Mo3 O8 Sc1 Zn1 (Cc) was studied in r²SCAN+U, where its volume equals 12.1 Å³/atom.
K1 Li1 O5 Si2 (P2_1) was studied in r²SCAN+rVV10, where its volume equals 12.8 Å³/atom. When it is measured, the volume is 12.99 Å³/atom (150 K, diffraction).
Within r²SCAN, Ag1 Ge12 Hf36 N12 (Pm) (spin-unpolarized) is found to have a volume of 16.4 Å³/atom.
Within r²SCAN+rVV10, In31 Pd1 Se32 Te16 (P1) is found to have a volume of 33.6 Å³/atom.
In1 Pd1 Sb1 (P4_2/mmc) was studied in r²SCAN+rVV10, where its volume equals 22.4 Å³/atom.
Within r²SCAN, As4 Ba3 Pt4 (Immm) is found to have a volume of 23.9 Å³/atom.
Within r²SCAN, Pd4 Sc5 Si6 (Immm) is found to have a volume of 16.6 Å³/atom. Measurements on Pd4 Sc5 Si6 (Immm) find a volume of 16.50 Å³/atom (293 K, diffraction).
CsCl-type ScPt was studied in r²SCAN, where its volume equals 17.7 Å³/atom. In the lab, it shows a volume of 17.48 Å³/atom (diffraction).
Within r²SCAN+rVV10, Co1 Hg8 Te12 Zn3 (P1) is found to have a volume of 32.1 Å³/atom.
Within r²SCAN, ordered CaMg0.5Zn0.5 (Cmcm) is found to have a volume of 27.8 Å³/atom.
Within r²SCAN+rVV10, Tl3GeTe3 (P-1) is found to have a volume of 33.8 Å³/atom.
Within r²SCAN+rVV10, C1 K1 O3 Tl1 (P-3m1) is found to have a volume of 16.0 Å³/atom.
Within r²SCAN+U, Ba1 O6 V2 (C222) is found to have a volume of 15.8 Å³/atom.
ordered Ga0.5Al0.5As0.5P0.5 (R3m) was studied in r²SCAN+rVV10, where its volume equals 21.4 Å³/atom.
Within r²SCAN, ordered Hg0.5Cd0.5O (C2/m) is found to have a volume of 16.2 Å³/atom. When Hg0.5Cd0.5O (C2/m) is measured, the volume is 15.04 Å³/atom (diffraction).
Within r²SCAN, Al1 Ca4 Cu3 (Cm) is found to have a volume of 25.0 Å³/atom.
Within r²SCAN, Pd3 Y1 Zn2 (P6_3/mmc) is found to have a volume of 16.9 Å³/atom.
Mg1 P2 (P4_12_12) was studied in r²SCAN, where its volume equals 23.1 Å³/atom.
Ni2 O4 Si1 (Fd-3m) was studied in r²SCAN+U+rVV10, where its volume equals 9.3 Å³/atom. In experiments on it, the volume is 9.30 Å³/atom (296 K, diffraction).
Ag4 Cd1 Ge2 S7 (Cc) (spin-unpolarized) was studied in r²SCAN+rVV10, where its volume equals 22.2 Å³/atom. In the lab, Ag4 Cd1 Ge2 S7 (Cc) shows a volume of 22.37 Å³/atom (diffraction).
Within HSE, Ni1 O8 Te3 Zn1 (C2) is found to have a volume of 14.6 Å³/atom.
Within r²SCAN, NaSr2 (C2/m) is found to have a volume of 50.2 Å³/atom.
TlNbF6 (R-3) was studied in r²SCAN+rVV10, where its volume equals 17.1 Å³/atom.
In3Se2S2 (R-3m) was studied in r²SCAN, where its volume equals 28.1 Å³/atom.